DFT results

optPBE-vdW predicts that ZrTaTi2Si4 in No. 6 has a formation energy of -0.6 eV/atom.
PBEsol gives Ba3NiO4 in R-3c a volume of 18 Å³/atom.
PBEsol predicts that Ir3Sn2Pb in No. 155 (remark: without LO-TO splitting) has a highest zone-center phonon frequency of 195 cm-1.
PET-OMat-S+D3(BJ) (machine-learned potential) gives CdZn2SSe2 in No. 44 a mean lattice thermal conductivity at 300 K of 8.790 W/(m K) and a mean lattice thermal conductivity at 300 K with a single isotope of each element of 9.065 W/(m K).
SCAN predicts that NbW3Si8 in No. 47 has a formation energy of -0.3 eV/atom.
r2SCAN predicts that Mg5SSeTe3 in No. 160 has a lowest optical phonon at the zone centre (negative if imaginary) of 29.45 cm⁻¹.
HSE06 predicts that La3Tl3S3Te2Se in No. 8 has a theoretical band gap of 2.3 eV.
MACE-MPA-0 (machine-learned potential) gives Ta4Nb4MnFe in No. 65 a lowest optical phonon at the zone centre (negative if imaginary) of 68.55 cm⁻¹.
GW (G₀W₀@HSE06) predicts that CdI2-type SnSe2 has a theoretical band gap of 1.5 eV. In experiments on it, the band gap is 1.0 eV (n-type).
rVV10 predicts that Sn3Se4Te2 in No. 12 has a density of states within about 0.4 eV of the Fermi level of 0.416 states/eV per atom, a shear modulus (Hill average) of 9.88 GPa, a Young's modulus (Hill average) of 26.30 GPa, a highest zone-centre vibration of the computed cell of 192.7 cm⁻¹ and a Poisson's ratio (Hill average) of 0.331.
PBEsol gives MgAl2GeO6 in R3 a volume of 9 Å³/atom.
PET-OMat-S (machine-learned potential) predicts that LiScSn2O6 in No. 146 (under uniaxial strain of +2.4% in the [0001] direction, other dimensions fixed) has an energy relative to the unstrained cell of 4.469 meV/atom and a uniaxial stress, positive in tension of 4.894 GPa.
r2SCAN predicts that InScAl3N5 in No. 160 (under uniaxial strain of +2.4% in the [0001] direction, other dimensions fixed) (remark: without LO-TO splitting) has a highest zone-center phonon frequency of 796 cm-1.
MACE-MPA-0+D3(BJ) (machine-learned potential) predicts that In4Si3GeO14 in P1 has a bulk modulus of 131 GPa.
LDA predicts that Rb4Br2IClF4 in No. 38 (at the lattice parameters of Cs4Br2IClF4) has a theoretical smallest direct gap of 2.035 eV.
r2SCAN gives SrAl2O4 in No. 227 a hole mass (harmonic mean over directions) of 2.028 m_e.
LDA gives CuInGeS4 in I-4 a formation energy of -0.5 eV/atom.
LDA gives RbCl2F in No. 123 a theoretical smallest direct gap of 2.220 eV.
r2SCAN predicts that HfTe in No. 187 (external pressure of 4 GPa) has a change in volume of -3.492 %.
SCAN predicts that InGa3PBi3 in No. 25 (remark: doubtful: it includes the strain energy of another functional's geometry) has a formation energy of 0.0 eV/atom.
PET-MAD-S 1.6 (machine-learned potential) gives Ga2Sc3N5 in C2/m a volume of 11 Å³/atom.
HSE06 predicts that Li3AsO4 in No. 121 has a theoretical band gap of 6.5 eV.
PBEsol+D3(BJ) gives SnGe3Se8 in C2 a hole mass (harmonic mean over directions) of 0.392 m_e.
vdW-DF2 gives Sc3H2FBr3I3 in No. 8 a volume of 24 Å³/atom.
rev-vdW-DF2 gives 3R-WS2 in R3m (+3% shear strain between [1-100] and [11-20]) a theoretical band gap of 1.0 eV. When unstrained WS2 (3R, R3m) is measured, the optical gap is 2.07 eV.
HSE06+D3(BJ) predicts that LiSbS2 in No. 62 has a theoretical smallest direct gap of 2.455 eV, a shear modulus (Hill average) of 15.81 GPa, a Young's modulus (Hill average) of 42.24 GPa, a Poisson's ratio (Hill average) of 0.336, a longitudinal speed of sound in a polycrystal of 4.045 km/s and a transverse speed of sound in a polycrystal of 2.012 km/s.
PET-OMat-S (machine-learned potential) gives Bi2Se3 in No. 11 a volume of 33 Å³/atom. When Bi2Se3 (R-3m) is measured, the volume is 28.38 Å³/atom (diffraction).
r2SCAN gives Pb3Sn2S2Se3 in No. 160 a volume of 27 Å³/atom.
HSE06+D3(BJ) gives ScSbSeTe2 in C2/m a formation energy of -0.9 eV/atom.
r2SCAN gives BaSrTe2O6 in R-3 (remark: doubtful: two programs disagree under PBEsol) a mean electron effective mass of 2.47 m_e.
PET-OMAD-S (machine-learned potential) predicts that CO2 in No. 119 has a volume of 8 Å³/atom. Experiment gives CO2 (Pa-3) a volume of 14.82 Å³/atom (150 K, diffraction).
PET-OMat-S (machine-learned potential) predicts that TaNb3Mo4 in No. 47 (-0.8% [010] uniaxial strain) has a lowest optical phonon at the zone centre (negative if imaginary) of 82.09 cm⁻¹.